DFT results

PET-OMAD-S (machine-learned potential) run on cubic GaCu2Mg (Fm-3m, #225) finished: volume per atom = 14 Å3/atom
AM05 run on cubic AuNbTi2 (Fm-3m, #225) finished: volume per atom = 16 Å3/atom
vdW-DF-cx+U run on AuSO4 (I-4) finished: volume per atom = 13 Å3/atom [measured: AuSO4 (Pbca): volume 14.71 Å³/atom (diffraction)]
optB88-vdW run on trigonal Ga2Pd2YBa (P-3m1, #164) finished: volume per atom = 23 Å3/atom
r²SCAN run on tetragonal CdCuAgSiTe4 (I-4, #82), biaxial ε_∥ = -1%, (110) plane finished: volume per atom = 29 Å3/atom
HSE06 run on CaLa2PtAl3Ge2 (Amm2) finished: volume per atom = 22 Å3/atom
vdW-DF-cx run on Al4As3Bi (Amm2) finished: volume per atom = 26 Å3/atom
TM run on rhombohedral HfNbCN (R3m, #160) finished: volume per atom = 11 Å3/atom